DFT results

| crystal | symmetry | method | result | experiment |
|---|---|---|---|---|
| zinc-blende AlSb | - | DFT-HSE06 | calculated smallest direct band-gap energy E_g,dir 2.25 eV; calculated band gap with SOC 1.55 eV; D_calc 4.20 g/cm3; formation energy with respect to competing phases -289 meV/atom | smallest direct gap = 2.3 eV, band gap = 1.63 eV (300 K), density = 4.26 g/cm³ (300 K) |
| AcZnAsO | P4/nmm, No. 129 | DFT-HSE06 | calculated smallest direct band-gap energy E_g,dir 1.15 eV; D_calc 7.78 g/cm3; formation energy with respect to competing phases -152 meV/atom | - |
| Al10As4S9 | P6_3, No. 173 | DFT-HSE06 | calculated smallest direct band-gap energy E_g,dir 3.70 eV | - |
| CuCrTiS4 | P4_122, No. 91 | DFT-HSE06 | calculated smallest direct band-gap energy E_g,dir 0.62 eV | - |